DFT results

the Ba-Mg-Cu compound BaMg₂Cu₃ (P4/mmm, #123) was studied in r²SCAN+rVV10, where its atomic volume equals 19.1 Å3/atom.
barium strontium tin chloride (BaSrSn₂Cl₁₂) (R-3m, #166) was studied in DFT-PBEsol, where its electron effective mass m* equals 0.40 m_0.
copper vanadium selenide (Cu₃VSe₄) (Imm2, #44) was studied in vdW-DF-cx, where its density of states within about 0.4 eV of the Fermi energy equals 0.425 states/eV per atom.
C₁₁H₁₅CuCl₂N₂O₂ (P1, #1) (at 2 GPa) was studied in HSE06+D3(BJ) (remark: doubtful), where its electron effective mass m* equals 4.21 m_0.
Within DFT-HSE06, Mg₄Zn₄S₇Se (P3m1, #156) (biaxial ε∥ = +1.5%, (10-10) plane) is found to have an atomic volume of 22.1 Å3/atom.
LiSiNO (Pmmn, #59) was studied in DFT-r2SCAN, where its electron effective mass m* equals 0.54 m_0.
the Ta-W compound Ta₃W₁₃ (Amm2, #38) (-1% axial strain in the [010] direction) was studied in DFT-PBEsol, where its density of states within about 0.4 eV of the Fermi energy equals 0.406 states/eV per atom, its ΔE vs. the undeformed cell equals 1.697 meV/atom and its uniaxial tensile stress (negative in compression) equals -3.406 GPa.
Within DFT (LDA), W₂MoSe₄Te₂ (P3m1, #156) (biaxial ε∥ = +1.5%, (0001) plane) is found to have a calculated minimum vertical band gap of 0.905 eV.
Within EAM (force field), the Ta-Co-Cu compound TaCoCu₄ (F-43m, #216) is found to have an atomic volume of 12.6 Å3/atom.
the Ag-Co compound Ag₄Co (Ibam, #72) was studied in DFT-HSE06, where its net spin moment equals 0.42 μ_B/atom.
magnesium tungsten nitride (Mg₃WN₄) (C2/m, #12) was studied in DFT-r2SCAN, where its harmonic average of the effective mass of holes over crystal directions equals 0.787 m_0.
C₃H₉ClSi (P2₁/m, #11) was studied in HSE06+D3, where its cell parameter a equals 6.266 Å, its b lattice parameter equals 7.634 Å, its c lattice constant equals 6.551 Å, its ρ_calc equals 1.152 g cm⁻³, its mean distance to the closest neighbouring atom equals 1.218 Å and its conventional unit-cell parameter β equals 91.57 °. Experimentally, it has a = 6.292, b = 7.735, c = 6.745 Å (single crystal, 157 K, single-crystal X-ray diffraction, on the paper's own axes).
Within DFT (LDA), uranium rhodium silicide (URh₂Si₂) (P4/nmm, #129) is found to have a reflectance at 589 nm of 57.89 %, a refractive index n (λ = 589 nm) of 2.908, an imaginary part of the refractive index at 589 nm of 3.514, a refractive index n (λ = 193 nm) of 2.033 and an imaginary part of the refractive index at 193 nm of 1.878.
cesium silver cadmium telluride (CsAgCdTe₂) (I-4m2, #119) was studied in DFT-PBEsol (remark: without LO-TO splitting), where its highest Γ-point phonon frequency equals 141 cm-1.
Within DFT-PBEsol, the Co-Pt-Cu-Al compound CoPtCuAl₅ (P4mm, #99) is found to have an E_f of -0.44 eV per atom.
Within PBEsol+DMFT, L12 NbRu₃ is found to have a largest local d moment surviving at long times in the paramagnet of 0.153 μ_B, a largest instantaneous d-electron local moment of 1.704 μ_B and a mass enhancement factor of 1.210.
PtSeTe (P3m1, #156) was studied in r²SCAN+rVV10, where its atomic volume equals 22.7 Å3/atom.
C₄H₆O₂ (P2₁/c, #14) was studied in GW (G0W0@PBE), where its calculated VBM–CBM gap equals 8.60 eV.
MgGa2Te4 (I422) (at 6 GPa) was studied in BEEF-vdW, where its reflectance at 589 nm equals 47.00 %, its refractive index n (λ = 589 nm) equals 4.575, its imaginary part of the refractive index at 589 nm equals 1.857, its refractive index n (λ = 193 nm) equals 1.189 and its imaginary part of the refractive index at 193 nm equals 2.302.
the U-Fe-Ga compound UFeGa (P-62m, #189) was studied in MACE-MPA-0 (machine-learned potential), where its atomic volume equals 16.4 Å3/atom.
Within DFT (LDA), AlB2-type TaB₂ is found to have a density of states within about 0.4 eV of the Fermi energy of 0.328 states/eV per atom.
calcium hafnium manganese oxide (Ca₃HfMn₂O₉) (P-3m1, #164) (lattice fixed to that of Sr₃HfMn₂O₉) was studied in DFT-HSE06, where its mean distance to the closest neighbouring atom equals 2.027 Å and its average of the 12 shortest interatomic distances from the Ca site equals 2.754 Å.
W₃ZrS₇Te (P3m1, #156) was studied in GFN1-xTB (tight binding) (remark: doubtful: it relaxed to a cell whose proportions differ from the given one's by over 8%), where its Hill shear modulus equals 32.48 GPa, its VRH Young's modulus equals 83.20 GPa, its elastic tensor component C11 equals 170.8 GPa, its elastic tensor component C12 equals 40.64 GPa and its elastic tensor component C13 equals 19.03 GPa.
barium manganese nickel arsenide (BaMnNiAs₂) (I-4m2, #119) (++− spin pattern) was studied in BEEF-vdW, where its density of states within about 0.4 eV of the Fermi energy equals 0.670 states/eV per atom, its degree of spin polarisation around EF equals 12.94 % and its max. atomic spin moment ms equals 3.266 μ_B.
the Cr-Co compound Cr₃Co (Pm-3n, #223) (+1.6% axial strain in the [001] direction) was studied in DFT (LDA), where its net spin moment equals 0.18 μ_B/atom.
Within DFT-PBEsol, Cd₃S₂Se (C2/c, #15) is found to have an atomic volume of 20.6 Å3/atom.
Within PBEsol+SOC, L12 Fe₃Al (Pm-3m, #221) is found to have a density of states within about 0.2 eV of the Fermi energy of 0.604 states/eV per atom, a max. atomic spin moment ms of 2.278 μ_B and a maximum on-site orbital magnetic moment (absolute value) of 0.060 μ_B. As measured, Fe3Al (phase not stated) has an ordered moment of 1.5 μB (for Fe, 0 K, site A).
Mn2Rh4NiPd (Cmmm) was studied in DFT-PBEsol, where its density of states within about 0.2 eV of the Fermi energy equals 1.176 states/eV per atom, its degree of spin polarisation around EF equals 36.04 % and its max. atomic spin moment ms equals 3.004 μ_B.
Within DFT-PBEsol, the Ti-Ta-Nb-Mo compound TiTaNbMo₆ (P312, #149) (biaxial ε∥ = -1.5%, (0001) plane) is found to have a density of states within about 0.2 eV of the Fermi energy of 0.639 states/eV per atom, a ΔE vs. the undeformed cell of 5.766 meV/atom and an average in-plane normal stress (+ tensile, − compressive) of -3.954 GPa.
the Mn-Co-Sn compound MnCo₂Sn (Fm-3m, #225) (biaxial ε∥ = +1.5%, (111) plane) was studied in DFT-PBEsol, where its cell parameter a equals 5.943 Å, its ρ_calc equals 9.228 g cm⁻³, its mean distance to the closest neighbouring atom equals 2.527 Å, its d_min(Co–first shell) equals 2.522 Å, its longest Co–X distance (X = first-shell neighbor) equals 2.590 Å and its out-of-plane strain normal to (111) equals -0.864 %. Experimentally, unstrained MnCo2Sn (L2_1 Heusler, Fm-3m) has a = 6 Å (bulk).
La3Y2ScO9 (P3m1) was studied in MACE-MPA-0+D3(BJ) (machine-learned potential), where its atomic volume equals 14.4 Å3/atom.
Within MACE-MPA-0 (machine-learned potential), Y₄PSe₂Te (P2/m, #10) (remark: without LO-TO splitting) is found to have a highest Γ-point phonon frequency of 286 cm-1.